How well do first-principles methods describe C6H8MnN2O4S (Cmcm)?

### Volume
| source | value | notes |
|---|---|---|
| r²SCAN+rVV10 | 8.99 Å³/atom | calculated |
| measured | 9.43 Å³/atom | 293 K, diffraction |